Simulation summary

crystal, symmetry, case, measured, method, volume [Å³/atom]
InTe, R3m, -, InTe (Fm-3m): volume 29.22 Å³/atom (diffraction), SevenNet-0+D3(BJ) (machine-learned potential), 35
PdCo₃GeSi₃, R3, -, -, PET-OMat-S (machine-learned potential), 12
Sn₃GeO₈, C2/m, -1.5% uniaxial strain along [100], -, rigid-ion Morse (force field), 11
Ge₂Si, I4̄m2, +1% biaxial strain in the (001) plane, -, GFN1-xTB (tight binding), 24
Cu₄ICl₃, P4̄3m, -2% biaxial strain in the (111) plane, -, r²SCAN, 21
ZnSnO₂, P4/nmm, at 16 GPa, -, LDA, 12
Al₅NP₃As, Cm, -, -, GFN1-xTB (tight binding), 19
W3Mn2C, R32, -, -, PBE, 13